First-principles data

ZnAl₂O₄ spinel, biaxial ε∥ = -1.2%, (001) plane / rigid-ion Morse (force field) / strain energy 1.991 meV/atom / half-trace of the in-plane stress tensor (compression negative) -2.904 GPa
ReSSe, sheet / MACE-MPA-0 (machine-learned potential) (remark: without LO-TO splitting) / highest-frequency Γ mode without LO–TO splitting 298 cm-1
C₇Si₅ in P3m1 / PET-OMat-S (machine-learned potential) (remark: without LO-TO splitting) / highest-frequency Γ mode without LO–TO splitting 1082 cm-1
Nb₂S₅ in C2/m / MACE-MPA-0 (machine-learned potential) / E_f -0.61 eV per atom
Y₂ScAlN₄ in R3m / PET-MAD-S 1.6 (machine-learned potential) / E_f -1.76 eV per atom
In2O3 in P-3m1 / GW (G₀W₀@PBE) / calculated direct gap Eg,dir 1.434 eV [measured: In2O3 (Ia-3): optical gap = 3.7 eV]
GeC₂O₆ in C222 / PBE+U / electron effective mass 0.88 m_0
KBiHf₂O₆ in Pmm2 / HSE06@PBE / calculated direct gap Eg,dir 4.968 eV
CsPtCoF₅ in Imma / PBE+U / highest spin magnetic moment among all atomic sites 2.780 Bohr magnetons
NbCl₄ in C2/m, at p = 1 GPa / PBE+D3(BJ) / cell volume per atom 23.1 A^3/atom [measured: NbCl4 (C2/m) at ambient pressure: volume = 24.57 Å³/atom (diffraction)]
Li₂NiIn in F4̄3m, biaxial ε∥ = +2.4%, (111) plane / PBE / density of electronic states g(E) within roughly 0.2 eV on either side of the Fermi level 0.470 states/eV per atom / ⟨vF⟩ 6.717 10⁵ m/s
InGa₃N₄ in P4̄m2, +2.4% biaxial strain parallel to (001), zero out-of-plane strain / HSE06@PBE / calculated E_gap 1.76 eV [measured: In0.25Ga0.75N (alloy, wurtzite, P63mc): band gap = 2.71 eV (film, spectroscopic ellipsometry)]
Li₂SrSnS₄ in I4̄2m, +1.2% [100] uniaxial strain / PBE+D3(BJ) / calculated E_gap 2.30 eV [measured: unstrained Li2SrSnS4 (I-42m): optical gap = 3.1 eV (at an unstated temperature, from the absorption edge)]
La₂ScAlO₆ in P4/mcc / SevenNet-0 (machine-learned potential) / E_f -3.41 eV per atom
α-Si₃N₄, biaxial ε∥ = -1.2%, (0001) plane / PBEsol (remark: without LO-TO splitting) / highest-frequency Γ mode without LO–TO splitting 1031 cm-1 [measured: unstrained Si3N4 (P31c): highest zone-centre phonon = 1034 cm⁻¹ (powder, Raman spectroscopy at room temperature)]
Cu₃TeS₃Cl in R3m, biaxial ε∥ = +0.5%, (112̄0) plane / PBE (remark: doubtful) / hole conductivity effective mass (directional harmonic mean) 0.954 m_0